Mo5W2Ta in I4/mmm / DFT-PBEsol / bulk modulus 284 GPa
AlAsO4 (aluminum orthoarsenate) in Cmcm / G0W0+BSE / binding energy of the lowest direct exciton 0.763 eV / refractive index at 589 nm with excitons 1.725; vs experiment: AlAsO4 (trigonal, P3121): refractive index 1.596 (at 589.6 nm)
SiGeSb in P-3m1 / DFT-r2SCAN / formation energy 0.26 eV/atom
Sr3SiCl2 in Immm / HISS / computed band gap 0.71 eV
ordered PbS0.5Se0.5 in C2/m, (001) plane strained biaxially by -3% / DFT-PBEsol (remark: without LO-TO splitting) / highest zone-center phonon frequency 220 cm-1
Ti2VGeSi5 in C2 / DFT-r2SCAN / phonon-limited resistivity at 300 K 14.8 μΩ cm
AlCuPt2 in I4/mmm / PET-OMat-S (machine-learned potential) / shear modulus (Hill average) 72.30 GPa / Young's modulus (Hill average) 192.8 GPa / elastic constant C11 267.4 GPa / elastic constant C12 157.3 GPa / elastic constant C13 160.7 GPa / elastic constant C33 243.3 GPa
LuGaO3 in Imma / BLYP+D3 (remark: doubtful: it includes the strain energy of another functional's geometry) / formation energy -2.78 eV/atom
PdZr2Hf in P4/mmm / DFT-HSE06 / density of states within about 0.2 eV of the Fermi level 0.752 states/eV per atom / mean Fermi velocity 3.773 10⁵ m/s
GaLa2Te in Cmcm / DFT-r2SCAN / computed band gap 0.00 eV
magnesite (MgCO3) in R-3c, +1.5% biaxial strain in the (0001) plane / DFT-PBEsol (remark: without LO-TO splitting) / highest zone-center phonon frequency 1434 cm-1; vs experiment: unstrained MgCO3 (R-3c): highest zone-centre phonon 1446 cm⁻¹ (single crystal, Raman)
MgPbC2O6 in R-3 / HSE06+BSE / binding energy of the lowest direct exciton 1.868 eV / energy of the lowest bright exciton 4.733 eV / refractive index at 589 nm with excitons 1.954